Calculated properties

| formula | symmetry | system | expt. | functional | remark | result |
|---|---|---|---|---|---|---|
| barium aluminum nitride Ba₃AlN₃ | P6₃/m, hexagonal | - | - | GW (G0W0@r2SCAN) | - | calculated widest gap near the Fermi level 0.489 eV; calculated gap between filled and empty levels 0.489 eV |
| ZrNCl | - | C substituting for N in a sheet, 1 in 8 | - | MS1 | doubtful: the moment doesn't fit the electron count, so bands are partly filled on this k-mesh | calculated widest gap near the Fermi level 1.861 eV; calculated gap between filled and empty levels 0.000 eV |
| magnesium zinc oxide Mg₃ZnO₄ | Cm, monoclinic | Au replacing Mg (site 1 of 3), 1 of 12 replaced | - | DD-PBE0 | doubtful | calculated widest gap near the Fermi level 2.485 eV |
| Al4As3Sb | I212121 | Ge substituting for Sb, 1 in 4 | - | DFT-r2SCAN | - | calculated widest gap near the Fermi level 1.395 eV; calculated gap between filled and empty levels 0.000 eV |
| Tl₃CO₃F | P6₃/m, hexagonal | Ge replacing C, 1 of 4 replaced | - | r2SCANh | - | calculated widest gap near the Fermi level 3.425 eV; calculated gap between filled and empty levels 3.425 eV |
| Hf₂Zr₂S₅Se₃ | P3m1, trigonal | P replacing S (site 5 of 5), 1 of 15 replaced | - | HSE06+D3(BJ) | doubtful | calculated widest gap near the Fermi level 0.815 eV; net spin moment of the cell 0.500 μB; largest spin moment on one atom 0.103 μB |
| InSe2 | - | neutral In vacancy in a sheet, 24-atom cell | - | DFT-HSE06 | - | calculated widest gap near the Fermi level 0.805 eV; calculated gap between filled and empty levels 0.000 eV |
| BaZrGeO5 | C2/c | neutral H interstitial, 32-atom cell | - | DFT-HSE06 | - | calculated widest gap near the Fermi level 5.263 eV; calculated gap between filled and empty levels 0.000 eV |
| cotunnite-type stannous chloride | Pnma, orthorhombic | Au replacing Sn, 1 of 8 replaced | undoped SnCl2 (Pnma): band gap = 3.9 eV | HSE06@PBE | - | calculated widest gap near the Fermi level 1.905 eV; calculated gap between filled and empty levels 1.500 eV; net spin moment of the cell 1 μB; largest spin moment on one atom 0.416 μB |
| lithium copper oxide Li₅CuO₄ | C2/m, monoclinic | neutral missing Cu atom, 40-site supercell | - | DFT-HSE06 | - | calculated widest gap near the Fermi level 1.205 eV; calculated gap between filled and empty levels 1.205 eV; net spin moment of the cell 3 μB; largest spin moment on one atom 0.653 μB |
| scandium indium gallium oxide ScIn₂GaO₆ | Cm, monoclinic | neutral missing O atom (next to 3 In and 2 Sc), 30-site supercell | - | DFT-r2SCAN | - | calculated widest gap near the Fermi level 1.781 eV; calculated gap between filled and empty levels 1.781 eV |
| Gd2Ge2O7 | C2/m | - | - | DFT-r2SCAN | - | calculated widest gap near the Fermi level 4.359 eV; calculated gap between filled and empty levels 4.359 eV |
| tin silicide SnSi₉ | I4̄, tetragonal | - | - | GFN1-xTB (tight binding) | - | calculated widest gap near the Fermi level 0.426 eV; calculated gap between filled and empty levels 0.426 eV |
| Cd₃S₂Se | P6₃mc, hexagonal | - | - | DFT-HSE06 | - | calculated widest gap near the Fermi level 1.772 eV; calculated gap between filled and empty levels 1.772 eV |
| Be2Sn2PAs3 | C2 | - | - | DFT-HSE06 | - | calculated widest gap near the Fermi level 1.396 eV; calculated gap between filled and empty levels 1.396 eV |
| In3Ga3Al2N8 | Pm | neutral In-on-Ga antisite (site 3 of 3), 32-atom cell | - | DFT-r2SCAN | - | calculated widest gap near the Fermi level 1.442 eV; calculated gap between filled and empty levels 1.442 eV |
| lead cadmium sulfide Pb₂CdS₃ | P3̄m1, trigonal | Te replacing S (next to 3 Cd and 3 Pb), 1 of 27 replaced | - | DFT-r2SCAN | - | calculated widest gap near the Fermi level 1.024 eV; calculated gap between filled and empty levels 1.024 eV |
| SrCu2SiS4 | I-42m | Bi substituting for Si, 1 in 4 | undoped SrCu2SiS4 (trigonal): band gap = 3.04 eV | DFT-HSE06 | - | calculated widest gap near the Fermi level 2.000 eV; calculated gap between filled and empty levels 0.000 eV |
| strontium aluminum bismuth oxide Sr₂AlBiO₆ | P2₁/c, monoclinic | neutral missing O atom (site 3 of 3), 40-site supercell | - | DD-RSH-CAM | - | calculated widest gap near the Fermi level 3.177 eV; calculated gap between filled and empty levels 3.177 eV |
| In8P5Sb3 | Pm | As substituting for Sb (site 1 of 3), 1 in 6 | - | M06-SX | - | calculated widest gap near the Fermi level 0.227 eV; calculated gap between filled and empty levels 0.227 eV |
| fergusonite yttrium niobate | - | Sc replacing Nb, 1 of 4 replaced | undoped YNbO4 (C2/c): optical gap = 4.3 eV (luminescence excitation spectrum) | DFT-HSE06 | - | calculated widest gap near the Fermi level 3.164 eV; calculated gap between filled and empty levels 1.865 eV; net spin moment of the cell 2 μB; largest spin moment on one atom 0.806 μB |
| GdAlO3 | R-3c | neutral Gd-on-Al antisite, 40-atom cell | undoped GdAlO3 (Pnma): optical gap = 7.08 eV (host exciton energy) | DFT-r2SCAN | - | calculated widest gap near the Fermi level 3.676 eV; calculated gap between filled and empty levels 3.676 eV |
| BaCu₂GeS₄ | P3₁21, trigonal | - | band gap = 2.49 eV (UV-vis diffuse reflectance) | DFT-PBEsol | - | calculated widest gap near the Fermi level 1.062 eV; calculated gap between filled and empty levels 1.062 eV |
| BPSe₄ | I4̄, tetragonal | neutral P self-interstitial, 30-site supercell | - | DFT-PBEsol | doubtful | calculated widest gap near the Fermi level 0.741 eV |